Mg$_{4}$SSe$_{2}$Te (C222, orthorhombic), -1.6% uniaxial strain along [001] by PET-OMat-S (machine-learned potential) → V/N 27.5 Å³/atom
Ga$_{6}$Al$_{2}$Se$_{5}$S$_{3}$ (P3m1, trigonal) by rev-vdW-DF2 → V/N 23.7 Å³/atom
Sc6ZnS2 (P-62c) by r2SCAN meta-GGA → V/N 19.1 Å³/atom
Ba2TaSnO6 (P4/mmm) by SevenNet-l3i5 (machine-learned potential) → V/N 14.7 Å³/atom
CaReF6 (R-3), -2.4% uniaxial strain along [0001] by DFT (PBEsol) (remark: doubtful: the cell may not be fully relaxed) → V/N 17.5 Å³/atom
tetragonal lanthanum vanadate (I4$_{1}$/amd, tetragonal), -1% uniaxial strain along [100] by DFT (PBEsol) → V/N 14.9 Å³/atom; vs experiment: unstrained LaVO4 (P21/c): volume = 13.91 Å³/atom (diffraction)
ZrRu$_{5}$Si$_{4}$ (P4/mmm, tetragonal) by DFT-LDA → V/N 13.0 Å³/atom
CrNi2Al3 (P4/mmm) by r2SCAN meta-GGA (remark: not the ground state) → V/N 12.5 Å³/atom